Simulation summary

ordered Sc$_{0.625}$Al$_{0.375}$N in Pm by PET-OMat-S (machine-learned potential) => B$_{0}$ 207 GPa
Pb2TiSiO6 in Fm-3m by PBEsol => v$_{t}$ (polycrystal) 3.538 km/s, θ$_{D}$ from the mean sound velocity 526.6 K
SnInPd in P3m1 by PBE => calculated band gap 0.00 eV
WSnO$_{5}$ in I4mm, P = 6 GPa by LDA => cell volume per atom 17.3 A^3/atom
InGaP2 in P3m1 by HSE06@PBE => calculated minimum direct energy gap 1.454 eV; vs observed: InGaP2 (alloy, F-43m): band gap = 1.9 eV (295 K)
AlGaAg$_{2}$S$_{4}$ in C2 by PBE => cell volume per atom 22.0 A^3/atom
KLi6Sc in R-3m by PET-OMat-S (machine-learned potential) => G$_{VRH}$ 4.31 GPa, Young's modulus (Voigt–Reuss–Hill average) 11.28 GPa, elastic stiffness coefficient c$_{11}$ 18.65 GPa, elastic stiffness coefficient c$_{12}$ 9.43 GPa, elastic stiffness coefficient c$_{13}$ 6.88 GPa, elastic stiffness coefficient c$_{33}$ 10.22 GPa
AlAuO$_{2}$ in R$\bar{3}$m by PBE => formation energy -1.61 eV per atom
AgW in Cmme by PET-OMat-S (machine-learned potential) => cell volume per atom 16.9 A^3/atom
MgB2H8 in P42nm, +1% biaxial strain in the (100) plane by optB86b-vdW => electron effective mass 0.63 m₀
Ba3Zr2TiO9 in P4/mmm by r2SCAN => electron effective mass 0.77 m₀
WNbSSe$_{3}$ in P3m1, under biaxial strain of +1% in the (0001) plane by PBE+D3(BJ) => a 3.344 Å, unit-cell edge length c 12.48 Å, mass per unit volume 7.498 g/cm^3, average nearest-neighbour interatomic distance 2.529 Å, shortest bond length from Se to its first coordination sphere 2.558 Å, maximum distance from Se to its first-shell neighbors 2.580 Å
LaIrGe3 in I4mm, at 2 GPa by PBE => cell volume per atom 20.0 A^3/atom
Nb$_{2}$LiO$_{4}$ in Fd$\bar{3}$m by PBEsol => density of states within about 0.4 eV of the Fermi energy 0.415 states/eV per atom
Sn2Ge3 in R-3m, -0.8% biaxial strain in the (0001) plane by PBE => out-of-plane strain normal to (0001) 0.365 %
Nb$_{3}$Ta$_{3}$C$_{2}$P$_{4}$ in P$\bar{3}$m1 by r2SCAN => formation energy -0.53 eV per atom
AgAuTe in Cmcm by r2SCAN0 (remark: doubtful: the k-points may have missed a band edge, or a crossing of bands) => calculated band gap 0.52 eV
MnBa$_{2}$S$_{3}$ in P$\bar{6}$, keeping the Ba$_{2}$CuS$_{3}$ lattice by PBE => maximum spin magnetic moment on a single atom 4.118 μB; vs observed: unstrained MnBa2S3 (orthorhombic Pnma): ordered moment = 3.38 μB (single crystal, for Mn, 4 K, single-crystal neutron diffraction)
WTaB$_{2}$ in R$\bar{3}$m by PET-OMAD-S (machine-learned potential) => formation energy -0.43 eV per atom
NdMn2Si2 in I4/mmm by PBEsol => density of states within about 0.2 eV of the Fermi energy 1.547 states/eV per atom, spin polarisation near the Fermi level 57.16 %, maximum spin magnetic moment on a single atom 2.855 μB; vs observed: ordered moment = 2.83 μB (for Nd, 1.6 K, neutron diffraction)
NbV$_{2}$N$_{3}$ in P$\bar{6}$, under biaxial strain of +2.25% in the (0001) plane by LDA => density of states within about 0.2 eV of the Fermi energy 0.260 states/eV per atom, strain energy 20.88 meV atom⁻¹, average in-plane normal stress (+ tensile, − compressive) 15.24 GPa
Li$_{2}$Si$_{2}$O$_{5}$ in Ccc2 by PBE => a 5.877 Å, b-axis length 14.77 Å, unit-cell edge length c 4.843 Å, mass per unit volume 2.371 g/cm^3, average nearest-neighbour interatomic distance 1.695 Å; vs observed: a = 5.82, b = 14.625, c = 4.781 Å (powder, transmission XRD in a capillary, on the paper's own axes), density = 2.454 g/cm³ (orthorhombic)
cristobalite-type GeO$_{2}$ in P4$_{1}$2$_{1}$2 by PBEsol => cell volume per atom 14.9 A^3/atom; vs observed: GeO2 (P42/mnm): volume = 9.26 Å³/atom (diffraction)
In$_{2}$ZnS$_{4}$, two-dimensional crystal by MS2 (remark: doubtful) => work function Φ 6.66 eV
NbTa$_{5}$N$_{6}$ in R3, P = 6 GPa by PBEsol => a 5.363 Å, unit-cell edge length c 18.10 Å, mass per unit volume 11.95 g/cm^3, average nearest-neighbour interatomic distance 1.958 Å
layered perovskite TiSr$_{2}$O$_{4}$, P = 2 GPa by PBEsol => hole effective mass (harmonic mean over directions) 1.425 m₀
Ca2CdSnCl8 in P4mm by mBJ => calculated minimum direct energy gap 3.966 eV
Ta2Ir in I4/mcm by PBE => elastic stiffness coefficient c$_{33}$ 417.6 GPa, elastic stiffness coefficient c$_{44}$ 80.47 GPa, ν$_{H}$ 0.356, longitudinal wave speed c$_{L}$ in a polycrystal 4.459 km/s, v$_{t}$ (polycrystal) 2.105 km/s, θ$_{D}$ from the mean sound velocity 271.1 K
M-type TaLuO$_{4}$, under biaxial strain of -1.5% in the (010) plane by PBE => calculated minimum direct energy gap 4.193 eV
ordered Ga$_{0.75}$Al$_{0.25}$N in Amm2, uniaxial strain ∥ [010]: +2% by HSE06@PBE => calculated minimum direct energy gap 3.433 eV; vs observed: Ga0.75Al0.25N (alloy, P63mc): band gap = 3.95 eV (film, 106 nm, 300 K, spectroscopic ellipsometry)
SnCuCo in P6$_{3}$/mmc by PBE => cell volume per atom 14.5 A^3/atom
Ti$_{2}$PbSrO$_{6}$ in P4mm by PBEsol => calculated minimum direct energy gap 2.034 eV